Within PET-OMAD-S (machine-learned potential), Pb6SSe5 (Cm) is found to have an average volume per atom of 34.3 Å3/atom. CSi3 (#8) was studied in PBEsol, where its average volume per atom equals 13.1 Å3/atom. Within rSCAN, Ca3CTe (Pm-3m) is found to have an average volume per atom of 25.2 Å3/atom. V4Mn3AgO12 (C2/m) was studied in PBE+U, where its average volume per atom equals 10.6 Å3/atom. ordered Ta0.6Nb0.4C (#8) (+1% strain applied along the [001] axis) was studied in PBEsol, where its average volume per atom equals 11.4 Å3/atom. CoMn2SnO6 (#146) was studied in BLYP, where its average volume per atom equals 11.2 Å3/atom. Within PBE+D3(BJ), zinc-blende CdS (F-43m) is found to have an average volume per atom of 25.2 Å3/atom. Experimentally, it has a volume of 24.81 Å³/atom (diffraction). InGaAl2O6 (R3) (R3 order with 25% unlike pairs) was studied in PBEsol, where its average volume per atom equals 9.8 Å3/atom. ordered PbGe0.5Si0.5O4 (#115) was studied in PBEsol, where its average volume per atom equals 25.4 Å3/atom. ordered MoS1.75Se0.25 (#8) (biaxial ε_∥ = +0.8%, (100) plane) was studied in r²SCAN+D3(BJ), where its average volume per atom equals 18.4 Å3/atom. BaCaTi2O6 (Amm2) was studied in SevenNet-0 (machine-learned potential), where its average volume per atom equals 13.4 Å3/atom. Within PET-MAD-S 1.6 (machine-learned potential), ordered Hf0.5Ti0.5Si2 (#38) (-1% strain applied along the [001] axis) is found to have an average volume per atom of 15.0 Å3/atom. ordered Cd0.75Zn0.25Te (#8) (biaxial ε_∥ = +1.5%, (001) plane) was studied in bond-order (force field), where its average volume per atom equals 32.8 Å3/atom. Within PBEsol, CaFeH3 (Pm-3m) is found to have an average volume per atom of 8.3 Å3/atom. Within PBE, CdHgZnSe3 (#8) is found to have an average volume per atom of 27.9 Å3/atom. Within PBE, rhombohedral BaTiO3 (R3m) (+1.6% biaxial strain in the (10-10) plane) is found to have an average volume per atom of 13.8 Å3/atom. Experiment gives unstrained BaTiO3 (R3m) a volume of 12.84 Å³/atom (diffraction). Within LDA, Ta3TiC4 (#47) (+3% strain applied along the [010] axis) is found to have an average volume per atom of 10.8 Å3/atom. γ-phosphorus(V) nitride (#44) (pressure: 2 GPa) was studied in PET-OMat-S (machine-learned potential), where its average volume per atom equals 9.5 Å3/atom. In the lab, P3N5 (Imm2) at ambient pressure shows a volume of 9.25 Å³/atom (diffraction). Within PET-MAD-S 1.6 (machine-learned potential), PbZrO3 (P4mm) (-2% biaxial strain in the (001) plane) is found to have an average volume per atom of 14.4 Å3/atom. When unstrained PbZrO3 (Pbam) is measured, the volume is 14.27 Å³/atom (100 K, diffraction). GeSi5 (#156) was studied in GFN1-xTB (tight binding), where its average volume per atom equals 22.3 Å3/atom. Within PET-OMat-S (machine-learned potential), ordered In0.5Al0.5N (#166) is found to have an average volume per atom of 10.7 Å3/atom. In7Te10 (R32) (-1.2% biaxial strain in the (11-20) plane) was studied in PET-MAD-S 1.6 (machine-learned potential), where its average volume per atom equals 36.8 Å3/atom. Experimentally, unstrained In7Te10 (R32) has a volume of 35.52 Å³/atom (diffraction). ordered Sn0.4Ge0.6 (#166) (biaxial ε_∥ = -0.8%, (0001) plane) was studied in PET-OMat-S (machine-learned potential), where its average volume per atom equals 28.5 Å3/atom. Within PET-MAD-S 1.6 (machine-learned potential), Cd6S3SeTe2 (#156) is found to have an average volume per atom of 29.0 Å3/atom. ordered In1.5Al0.5O3 (#8) was studied in MACE-MPA-0 (machine-learned potential), where its average volume per atom equals 13.3 Å3/atom. Within PET-OMAD-S (machine-learned potential), TiTa2NbRu4 (#65) (pressure: 16 GPa) is found to have an average volume per atom of 14.3 Å3/atom. Within PBEsol, AgCuAl4 (#123) is found to have an average volume per atom of 17.3 Å3/atom. HgMnTe2 (#164) was studied in PBEsol, where its average volume per atom equals 25.7 Å3/atom. Within r2SCAN, In2FeF4 (#139) is found to have an average volume per atom of 16.7 Å3/atom. Within PBEsol, rock-salt YN (Fm-3m) is found to have an average volume per atom of 14.3 Å3/atom. Experiment gives it a volume of 14.65 Å³/atom (diffraction). Within PBEsol, InAl2Sb3 (#156) is found to have an average volume per atom of 31.0 Å3/atom. BaFe2P2 (I4/mmm) (-1% biaxial strain in the (100) plane) was studied in PBEsol, where its average volume per atom equals 17.2 Å3/atom. Measurements on unstrained BaFe2P2 (I4/mmm) find a volume of 18.35 Å³/atom (diffraction).